Simulation summary

Task: estimate the HSE06 result for TlCdCl3 [Cmcm].
Answer: calculated least direct gap 4.64 eV

Task: estimate the HSE06 result for orthorhombic CsCdScTe₃ [No. 63].
Answer: calculated least direct gap 1.81 eV

Task: estimate the HSE06+D3 result for tetragonal BeAl₂Te₄ [No. 121].
Answer: calculated least direct gap 2.31 eV, density 4.83 g/cm³ and energy above competing phases 94 meV/atom

Task: estimate the HSE06 result for cubic ordered Mg₀.₇₅Hg₀.₂₅Te [No. 215].
Answer: calculated least direct gap 1.78 eV

Task: estimate the r2SCAN+rVV10 result for 2H-WS2 [P63/mmc].
Answer: calculated least direct gap 1.90 eV
Measurements on WS2 (P63/mmc) find a smallest direct gap of 2.0 eV (300 K, A exciton transition energy, exciton binding not added).

Task: estimate the HSE06 result for cubic K₂SiF₆ [No. 225].
Answer: calculated least direct gap 9.93 eV
Experimentally, it has an optical gap of 9.6 eV (powder, 7.3 K, exciton peak in synchrotron VUV luminescence excitation spectrum).

Task: estimate the HSE06 result for orthorhombic AlOCl [No. 59].
Answer: calculated least direct gap 7.58 eV

Q: What does r2SCAN+rVV10 give for monoclinic Cs₆Pb₂O₅ [No. 12]?
A: The calculated least direct gap is 2.35 eV.